Calculated properties

LDA gives Cd2SrAs2 [P-3m1] an average volume per atom of 24.2 Å³ per atom.
PBE predicts that ZrHfCSi [P4/mmm] has an E_form of -0.41 eV atom⁻¹.
MEAM (force field) gives gamma-AlTi [P4/mmm] (+3% biaxial strain in the (001) plane) an average volume per atom of 16.8 Å³ per atom.
PET-OMAD-S (machine-learned potential) gives B2 RuZr an average volume per atom of 16.8 Å³ per atom. Experiment gives it a volume of 17.16 Å³/atom (diffraction).
PBEsol predicts that AlSb [F-43m] has a bulk modulus B of 54 GPa. Experiment gives AlSb (F-43m) a bulk modulus of 59.2 GPa (298 K, adiabatic).
PET-OMat-S (machine-learned potential) gives calcite-type AlBO3 [R-3c] a lattice thermal conductivity (κ_xx + κ_yy + κ_zz)/3 at 300 K of 35.10 W m⁻¹ K⁻¹, a lattice thermal conductivity κ_⊥ (normal to c) at 300 K of 35.23 W m⁻¹ K⁻¹, a c-axis lattice thermal conductivity at 300 K of 34.85 W m⁻¹ K⁻¹ and a direction-averaged lattice contribution to the thermal conductivity at 300 K with every element isotopically pure of 35.56 W m⁻¹ K⁻¹.
PBEsol predicts that AlGaInP3 [P3m1] has a shear sound speed (polycrystalline) of 3.303 km/s and a Debye temperature Θ_D from the average sound velocity of 391.1 K.
PBEsol predicts that GeC [R-3m] (-1.2% biaxial strain in the (0001) plane) has an ε_⊥ (normal to the (0001) plane) of 0.217 %.
PBEsol gives Pd2BaAs2 [Fmmm] a length of lattice vector a of 6.273 Å, a cell length b of 6.295 Å, a unit-cell edge length c of 10.44 Å, a density of 8.058 g/cm^3, an avg. NN distance r_NN of 2.724 Å and an avg. distance from Ba to its 16 NNs of 3.425 Å.
EAM (force field) predicts that AlCu2Ag [P-3m1] has a Hill-averaged shear modulus G_H of 24.98 GPa, a VRH Young's modulus of 69.06 GPa, a C11 of 157.2 GPa, a C12 of 102.9 GPa, a C13 of 70.51 GPa and a C33 of 110.7 GPa.
r²SCAN+D4 predicts that antifluorite Rb2Te [Fm-3m] (remark: doubtful) has a hole effective mass m_h* harmonically averaged over directions of 2.459 mₑ.
PBEsol predicts that rock-salt YS [Fm-3m] (+1.6% biaxial strain in the (001) plane) has an electron mean free path λ (300 K) of 4.319 nm.
PBEsol predicts that rock-salt ZrN (+1.5% shear strain between [110] and [001]) has a λ of 0.690 and an electron mean free path λ (300 K) of 6.111 nm. As measured, unstrained ZrN (Fm-3m) has an electron–phonon coupling constant of 0.67.
PET-OMAD-S (machine-learned potential) predicts that B3 BeS (remark: without LO-TO splitting) has a highest Γ-point phonon frequency of 574 cm-1.
PBEsol predicts that Co2RuTa [P4/mmm] has a direction-averaged ρλ of 6.535 10⁻¹⁶ Ω m², a resistivity–mean free path product in the basal plane of 7.074 10⁻¹⁶ Ω m², a c-axis resistivity–mean free path product of 5.671 10⁻¹⁶ Ω m², a Poisson's ratio (Hill) of 0.285, a longitudinal sound speed in the polycrystalline material of 5.966 km/s and a shear sound speed (polycrystalline) of 3.272 km/s.
r2SCAN gives NiAs-type CuSn (-2.4% biaxial strain in the (0001) plane) a computed energy gap of 0.00 eV.
r2SCAN predicts that TiHf2N3 [P-3m1] has a density of states N(E) averaged over approximately E_F ± 0.2 eV of 0.333 states/eV per atom, a directionally averaged bare plasma frequency of 7.203 eV, an ω_p (basal plane) of 7.304 eV, a c-axis Drude plasma frequency of 6.997 eV, a direction-averaged ρλ of 7.938 10⁻¹⁶ Ω m² and a resistivity–mean free path product in the basal plane of 7.361 10⁻¹⁶ Ω m².
PET-OMAD-S (machine-learned potential) gives LuPd3 [Pm-3m] a longitudinal sound speed in the polycrystalline material of 4.452 km/s, a shear sound speed (polycrystalline) of 2.398 km/s and a Debye temperature Θ_D from the average sound velocity of 314.4 K.
PBEsol predicts that NbWC [R3m] has a density of states N(E) averaged over approximately E_F ± 0.2 eV of 0.590 states/eV per atom, an average electron speed at the Fermi level of 5.062 10⁵ m/s, a Hill-averaged shear modulus G_H of 82.20 GPa, a VRH Young's modulus of 224.2 GPa, a C11 of 462.6 GPa and a C12 of 145.1 GPa.
PBEsol predicts that zinc-blende ZnSe [F-43m] has a bulk modulus B of 65 GPa. In the lab, it shows a bulk modulus of 62.5 GPa.
GLLB-SC predicts that LiZnN [F-43m] (+3% biaxial strain in the (111) plane) has a computed lowest direct bandgap of 1.155 eV. When unstrained LiZnN (F-43m) is measured, the band gap is 1.91 eV (at an unstated temperature).
PBEsol gives hcp Re (+3% biaxial strain in the (10-10) plane) a lowest zone-center optical phonon frequency (negative if imaginary) of 52.25 cm-1.
r2SCAN predicts that Ba2N [R-3m] (+2.4% biaxial strain in the (0001) plane, other dimensions held) has an avg. NN distance r_NN of 2.790 Å, a shortest bond length from N to its first coordination sphere of 2.790 Å and a maximum distance from N to its first-shell neighbors of 2.790 Å.
PBEsol gives Pb3Sr5 [I4/mmm] a computed energy gap of 0.00 eV.
r2SCAN gives tetragonal GeS2 [I-42d] (remark: doubtful) a hole effective mass m_h* harmonically averaged over directions of 0.639 mₑ.
PBE0@PBE gives zinc-blende ZnS (+0.8% biaxial strain in the (001) plane) a computed lowest direct bandgap of 4.098 eV. When unstrained ZnS (sphalerite, F-43m) is measured, the band gap is 3.7 eV (0 K).
LDA gives PdSbS [P213] (on the lattice of NiSbS) a density of states N(E) averaged over approximately E_F ± 0.4 eV of 0.359 states/eV per atom.
PBEsol gives AlBP2 [R3m] (+1.6% uniaxial strain along [0001]) a shear sound speed (polycrystalline) of 5.285 km/s and a Debye temperature Θ_D from the average sound velocity of 691.1 K.
RPBE gives rock-salt ScP [Fm-3m] an average volume per atom of 19.3 Å³ per atom. Experiment gives ScP (Fm-3m) a volume of 18.74 Å³/atom (diffraction).
r2SCAN predicts that full-Heusler SnNi2Ti has a density of states N(E) averaged over approximately E_F ± 0.2 eV of 0.611 states/eV per atom and an average electron speed at the Fermi level of 3.318 10⁵ m/s.
r2SCAN gives WVTaC2 [R3m] an E_form of -0.45 eV atom⁻¹.
PET-OMAD-S (machine-learned potential) predicts that bcc Rb (at 4 GPa) has a Hill-averaged shear modulus G_H of 4.17 GPa, a VRH Young's modulus of 11.36 GPa, a C11 of 16.68 GPa, a C12 of 12.10 GPa, a C44 of 6.23 GPa and a Poisson's ratio (Hill) of 0.361. When Rb (Im-3m) at ambient pressure is measured, the C44 is 1.64 GPa (single crystal, 298 K). When Rb (bcc, Im-3m) at ambient pressure is measured, the shear modulus is 0.91 GPa, the Young's modulus is 2.35 GPa, the C11 is 3 GPa (298 K), the C12 is 2.44 GPa and the Poisson's ratio is 0.3.